Crystal, Symmetry, System, Method, Remark, Result, experiment
Au₅Mn₂Sb, "I4/mmm, no. 139", -, r2SCAN meta-GGA, -, density 13.96 g/cm³; mean distance to the nearest neighbour 2.817 Å; lattice constant a 4.163 Å; lattice constant c 16.70 Å; mean distance from the Au site to its 12 nearest neighbours 2.973 Å, -
P₂TeS₈, "C2/m, no. 12", -, r2SCAN+D3(BJ), -, energy of formation -0.14 eV/atom, -
HgMg3S3Te, P3m1, -, r2SCAN meta-GGA, -, volume 26.0 Å³/atom, -
HfCo₂Al, "P4/mmm, no. 123", -, DFT (PBEsol), -, energy of formation -0.53 eV/atom, -
PbIn₂O₄, "R-3m, no. 166", -, r2SCAN meta-GGA, doubtful: it includes the strain energy of another functional's geometry, energy of formation -1.51 eV/atom, -
ordered BCl₁.₅I₁.₅, "P-6, no. 174", -, GLLB-SC, -, mean electron mass 2.35 m_e, -
TiFePd₂, "I4/mmm, no. 139", -, r2SCAN-L, -, energy of formation -0.38 eV/atom, -
Mn4Co3Ni, I4/mmm, -, rVV10, -, computed band gap 0.00 eV, -
VMoIr₁₀, "Imm2, no. 44", -, PET-OMat-S (machine-learned potential), -, energy of formation -0.24 eV/atom, -
HfZrMoTiO₈, "P222, no. 16", uniaxial [010] strain of -0.8%, HSE06 hybrid DFT, -, "largest spin moment on one atom 1.229 μB; energy relative to the unstrained cell 0.695 meV/atom; uniaxial stress, positive in tension -2.700 GPa", -
chalcopyrite AgGaTe₂, -, -, r2SCAN meta-GGA, -, volume 30.6 Å³/atom, volume = 29.51 Å³/atom (diffraction)
L12 Fe₃Ga, -, uniaxial [110] strain of -1%, OFR2, -, net moment 1.75 μB/atom, -
PbGe₂Se₃, "P2₁/m, no. 11", -, PET-OMat-S (machine-learned potential), -, shear modulus (Hill average) 9.19 GPa; Young's modulus (Hill average) 23.49 GPa; Poisson's ratio (Hill average) 0.278; longitudinal speed of sound in a polycrystal 2.229 km/s; transverse speed of sound in a polycrystal 1.236 km/s; elastic Debye temperature 136.5 K, -
CaAu₄In₂, "I4/mmm, no. 139", -, r2SCAN meta-GGA, -, density of states within about 0.2 eV of the Fermi level 0.268 states/eV per atom, -
PbMg2Se2Te, Immm, +0.75% uniaxial strain along [001], GLLB-SC, -, mean electron mass 0.36 m_e, -
Co3Pt2, P-3m1, -1.5% biaxial strain in the (0001) plane, WC, -, net moment 1.07 μB/atom, -